Br5 Re3 S2 (space group R3); DFT (r2SCAN); formation enthalpy: -0.59 eV atom⁻¹
La2PtSi3 (space group C2221); DFT (r2SCAN); formation enthalpy: -1.07 eV atom⁻¹
Ba1 Cr1 I4 (space group I4_1md); DFT (PBE); volume per atom: 46.8 Å3/atom
double perovskite Ba2MgTeO6; r2SCANh; theoretical direct gap Eg^dir: 3.95 eV; mass per unit volume: 6.50 g/cm^3
F6 Na1 Sb1 (space group R-3); DFT (PBE); mass per unit volume: 2.94 g/cm^3; ΔE vs. competing phases: -191 meV/atom; cohesive energy of the solid: 3.84 eV atom⁻¹
Cu1 I4 Mn1 Rb1 (space group I-4); r2SCAN+U; formation enthalpy: -0.88 eV atom⁻¹
PaTaN3 (space group Pnma); DFT (r2SCAN); mass per unit volume: 12.81 g/cm^3; ΔE vs. competing phases: 160 meV/atom; cohesive energy of the solid: 7.22 eV atom⁻¹; DOS(EF): 0.28 per eV per atom
scheelite-type NaIO4; DFT (r2SCAN); mass per unit volume: 4.25 g/cm^3; ΔE vs. competing phases: 111 meV/atom; cohesive energy of the solid: 2.97 eV atom⁻¹; vs observed: density = 4.17 g/cm³
Cs2 F6 Hg1 Pb1 (space group Fm-3m); DFT (r2SCAN); theoretical bandgap energy: 2.55 eV
O4 Rh1 V1 (space group P2_1); r2SCAN+rVV10; volume per atom: 10.0 Å3/atom
Co1 Fe1 O5 V1 (space group C2/c), element: Co; PBEsol+U+V; average linear-response Hubbard U: 7.92 eV; average metal–ligand intersite Hubbard V from linear response: 1.06 eV; d-state share of the valence band edge calculated with PBEsol+U+V: 17 %
Br1 N1 O3 (space group P2_12_12_1); r2SCAN+rVV10; volume per atom: 15.3 Å3/atom
Cr1 Fe1 Na2 S4 (space group P2/c); DFT (r2SCAN); formation enthalpy: -1.05 eV atom⁻¹
F1 Na1 Se2 V2 (space group I4mm); DFT (r2SCAN); largest altermagnetic band splitting: 0.43 eV; average altermagnetic spin splitting: 0.121 eV; altermagnetic (AM) stabilisation energy ΔE = min(E_non-AM) − min(EAM): 0.1 meV per magnetic atom
Al3 Cr1 Fe4 O12 (space group R3); r2SCAN+U; net magnetization: 0.15 μ_B/atom
CoPdGe2 (space group Pmc21); DFT (r2SCAN); maximum magnetic moment on an individual atom: 0.66 μB; net magnetization: 0.00 T; magnitude of the spin polarisation of the Fermi-level density of states: 0.0 %; energetic preference for ferromagnetism over the lowest-lying alternative ordering: -9 meV per magnetic atom
LiSc2CoSi2 (space group P-62m); DFT (r2SCAN); mass per unit volume: 3.68 g/cm^3; ΔE vs. competing phases: 29 meV/atom; cohesive energy of the solid: 4.61 eV atom⁻¹; DOS(EF): 0.40 per eV per atom
In2 Se3 (space group R3m); r2SCAN+rVV10; volume per atom: 27.3 Å3/atom; vs observed: volume = 27.25 Å³/atom (diffraction)
KAlS2 (space group I-42d); HSEsol; volume per atom: 24.5 Å3/atom
CsPdPtSe3 (space group C2/m); r2SCAN+rVV10; −ΔE_rxn for O2 uptake: 2.96 eV per molecule; O2 mass uptake (step 1): 4.8 %
Sr2MgUO6 (space group I4/m); DFT (PBE); net magnetization: 0.00 μ_B/atom
F9 Ir2 (space group P1); DFT (r2SCAN) (remark: the magnetic order is undecided); net magnetization: 0.27 μ_B/atom
Cu3 Hf1 Li1 S4 (space group P-43m); DFT (r2SCAN); volume per atom: 19.3 Å3/atom
Cs2 Ge2 O3 (space group I2_13); r2SCAN+rVV10; volume per atom: 22.2 Å3/atom
LiScCl3 (space group C2/c); DFT (r2SCAN); net magnetization: 0.00 μ_B/atom
Ge2 Li1 O6 Sc1 (space group R3); hybrid DFT (HSE06); theoretical bandgap energy: 6.52 eV
Eu1 O8 P2 Si1 (space group P-4); DFT (r2SCAN) (remark: the magnetic order is undecided); maximum magnetic moment on an individual atom: 6.73 μB; net magnetization: 0.47 T; energetic preference for ferromagnetism over the lowest-lying alternative ordering: 0.0 meV per magnetic atom
In1 Ir1 (space group P6_3/mmc); DFT (PBE); volume per atom: 20.9 Å3/atom
Zn3Si2S7 (space group P1); the RPA on formation and cohesion (on PBEsol's orbitals); formation energy in the random phase approximation: -0.84 eV atom⁻¹; RPA cohesive energy: 3.40 eV atom⁻¹
Cs9 Ni8 O17 (space group Imm2); r2SCAN+U; net magnetization: 0.00 μ_B/atom
Ga1 Mg1 Ni2 (space group Fm-3m); DFT (PBE); shear modulus μ: 38 GPa; Young modulus: 104 GPa
Cs2 F6 Si1 (space group Fm-3m), gap: HSE06; the Bethe-Salpeter equation (on r2SCAN's bands); S1 exciton binding energy (BSE): 1.672 eV; first bright exciton energy above S1: 439 meV; total oscillator strength of the lowest bright exciton: 8.96 per nm³; oscillator strength f of the lowest-energy bright exciton, maximized over light polarization: 9.0 per nm³